Computed values

Q: What does r2SCAN + spin-orbit coupling give for NiRhCu₂ in P4mm, tetragonal?
A: The Rh orbital magnetic moment (spin quantization axis along c) is 0.062 μ_B and the orbital moment per Rh atom (M ∥ a) is 0.068 μ_B.

Q: What does r2SCAN + spin-orbit coupling give for CuZrVS₄ in Imma, orthorhombic?
A: The Zr orbital moment for magnetization along the b axis is -0.002 μ_B and the Zr orbital magnetic moment (spin quantization axis along c) is -0.002 μ_B.

Task: estimate the r²SCAN result for the 193Ir Mössbauer spectrum of MgRh4Ir in C2/m.
Answer: electric quadrupole splitting at the iridium nucleus -0.62 mm/s, electric field gradient Vzz at Ir -3.86 ×10²¹ V/m² and Ir quadrupolar asymmetry parameter ηQ 0.54

Task: estimate the r2SCAN+rVV10 with HSE06 band edges result for I41/amd TiO2(112) on I-43d Bi4Ge3O12(100) (remark: this method missed its lab check).
Answer: conduction-band offset (film minus the substrate) -1.01 eV

Task: estimate the r²SCAN result for a-Sc₀.₉Ta₀.₁O₁.₆/4H-SiC (remark: a learned potential made the glass).
Answer: density ρ of the insulating film 4.354 g/cc and insulator's high-frequency relative permittivity ε∞ 4.284

Task: estimate the r2SCAN with HSE06 band edges result for vanadium incorporated on the Al sublattice in Ruddlesden-Popper SrLa₂Al₂O₇ (in the growth that favours it most).
Answer: formation energy at the VBM for charge state +2 -4.95 eV, formation energy at the VBM for charge state +1 -2.77 eV and formation energy at the VBM for charge state 0 0.15 eV

Q: What does r2SCAN + spin-orbit coupling give for MnFe₃ in P6₃/mmc, hexagonal?
A: The MAE/V is 0.47 MJ/m³, the magnetocrystalline anisotropy energy is 0.036 meV per magnetic atom, the anisotropy field is 1.6 T, the hardness parameter κ is 1.06 and the theoretical (BH)_max is 106 kJ/m³.

Q: What does r²SCAN give for Sc₆RhAu₅ in Cmmm, orthorhombic?
A: The universal elastic anisotropy index is 0.21.

Q: What does r²SCAN give for Sc₂Ir₂O₇ in Fd3̄m, cubic?
A: The electric field gradient Vzz at Ir is -6.51 ×10²¹ V/m² and the Ir quadrupolar asymmetry parameter ηQ is 0.00.

Experiment gives LiI (Fm-3m) a zone-centre TO phonon of 144 cm⁻¹ (NaCl structure).
Q: What does GGA-PBEsol give for LiI in Fm-3m?
A: The zone-centre transverse optical phonon frequency is 158 1/cm.

Q: What does r²SCAN give for Cu₂ZnSnSe₃S in Cm, monoclinic?
A: The 1D u_rms(Cu) at 298 K is 0.131 Å, the 1D u_rms(Zn) at 298 K is 0.114 Å, the 1D u_rms(Sn) at 298 K is 0.096 Å, the 1D u_rms(Se) at 298 K is 0.100 Å and the 1D u_rms(S) at 298 K is 0.100 Å.

Q: What does r²SCAN give for the Mössbauer hyperfine parameters of 197Au in Sc₄Au₂ZnGa in R3̄m, rhombohedral?
A: The electric quadrupole splitting at the gold nucleus is 0.21 mm/s, the electric field gradient Vzz at Au is 2.01 ×10²¹ V/m² and the Au quadrupolar asymmetry parameter ηQ is 0.00.

Task: estimate the r2SCAN with HSE06 band edges result for Tm incorporated on the Hf sublattice in rutile hafnia (in the growth that favours it most).
Answer: midgap formation energy -0.15 eV

Q: What does r²SCAN give for beryllium sulphide in P6₃mc, hexagonal (remark: signs depend on the cell's orientation)?
A: The Pockels tensor component r33 is 0.29 pm/V, the Pockels tensor component r13 is -0.15 pm/V and the Pockels tensor component r51 is -0.14 pm/V.

Q: What does r2SCAN + spin-orbit coupling give for V3Co3Ga2 in R3m?
A: The MAE/V is -0.16 MJ/m³ and the magnetocrystalline anisotropy energy is -0.019 meV per magnetic atom.

Q: What does r2SCAN+rVV10 give for CsHgIn₂Br₈ in R3̄, rhombohedral?
A: The absolute value of eQV_zz/h at the mercury nucleus is 2.47 MHz and the highest Hg NQR frequency is 1.24 MHz.

Task: estimate the r2SCAN + spin-orbit coupling result for Mn₂Co₅SiB₂ in P4/mbm, tetragonal.
Answer: Mn orbital magnetic moment (spin quantization axis along c) 0.012 μ_B and orbital moment per Mn atom (M ∥ a) 0.015 μ_B

Q: What does r²SCAN give for Co4Ga3Al in P4/mmm?
A: The lowest plasmon excitation energy is 18.76 eV and the hyperbolic window width is 0.00 eV.

Q: What does r2SCAN with HSE06 band edges give for Ir incorporated on the Ta sublattice in B-tantala?
A: The E_ZPL (hole capture, initial charge -1) is 2.38 eV, the relaxation energy for hole capture in charge state -1 is 0.72 eV, the mean phonon energy ħω for hole capture at q = -1 is 76 meV, the Huang–Rhys factor (lower bound) for hole capture in the -1 charge state is 9.5, the classical energy barrier for hole capture by multiphonon emission at charge -1 is 0.96 eV and the emission peak energy for radiative hole capture in charge state -1 is 1.66 eV.

Task: estimate the r²SCAN result for rubidium hexafluorotitanate in P6₃mc, hexagonal.
Answer: 1D u_rms(Rb) at 298 K 0.145 Å, 1D u_rms(Ti) at 298 K 0.120 Å and 1D u_rms(F) at 298 K 0.163 Å

Task: estimate the r2SCAN + spin-orbit coupling result for PtCrSnO6 in P42nm.
Answer: MAE/V 0.055 MJ/m³ and magnetocrystalline anisotropy energy 0.034 meV per magnetic atom

Task: estimate the r²SCAN result for the neutral Zr vacancy in ZrVGe in I4/mmm, tetragonal (Zr-rich) (remark: ends as V on Zr's site beside a vacancy of V).
Answer: energy of formation 4.02 eV

Q: What does r²SCAN give for Fe₂Pd₈Au in C2/m, monoclinic?
A: The electric field gradient Vzz at Au is -3.77 ×10²¹ V/m², the Au quadrupolar asymmetry parameter ηQ is 0.56, the absolute value of eQV_zz/h at the gold nucleus is 49.9 MHz and the highest Au NQR frequency is 26.2 MHz.

As measured, Ag2WO4 (Pnn2) has an optical gap of 3.22 eV (at an unstated temperature, on a commercial sample).
Task: estimate the G0W0@PBE result for silver(I) tungstate in Pnn2, orthorhombic (on the r2SCAN structure).
Answer: calculated energy band gap 3.02 eV

Task: estimate the r²SCAN result for Au₂CuGe in P4/mmm, tetragonal.
Answer: electric field gradient Vzz at Au -16.1 ×10²¹ V/m², Au quadrupolar asymmetry parameter ηQ 0.00, absolute value of eQV_zz/h at the gold nucleus 213 MHz and highest Au NQR frequency 106 MHz

Task: estimate the r2SCAN + spin-orbit coupling result for FeCo₃ in I4/mmm, tetragonal.
Answer: Fe orbital magnetic moment (spin quantization axis along c) 0.058 μ_B and orbital moment per Fe atom (M ∥ a) 0.054 μ_B

Task: estimate the r2SCAN + spin-orbit coupling result for LaCo₂Ru in R3̄m, rhombohedral.
Answer: MAE/V 0.49 MJ/m³ and magnetocrystalline anisotropy energy 0.12 meV per magnetic atom

Q: What does r²SCAN give for Zr₃RhIr₂ in Immm, orthorhombic?
A: The electric field gradient Vzz at Ir is 22.1 ×10²¹ V/m², the Ir quadrupolar asymmetry parameter ηQ is 0.04, the absolute value of eQV_zz/h at the iridium nucleus is 436 MHz and the highest Ir NQR frequency is 218 MHz.

Q: What does r2SCAN + spin-orbit coupling give for VPdPt in Cmcm?
A: The MAE/V is 0.43 MJ/m³ and the magnetocrystalline anisotropy energy is 0.12 meV per magnetic atom.

Task: estimate the r²SCAN result for YAlIrO₆ in P3̄1c, trigonal.
Answer: calculated energy band gap 0.60 eV

Task: estimate the r²SCAN result for LuOsH₅ in Cmcm, orthorhombic.
Answer: absolute value of eQV_zz/h at the osmium nucleus 745 MHz and highest Os NQR frequency 373 MHz

Q: What does HSE06 + spin-orbit coupling give for mobile electrons in Ba₂ZrTaS₆ in P2₁/c, monoclinic?
A: The maximum PF/τ at 600 K is 6.5 ×10¹⁰ W/(m K² s).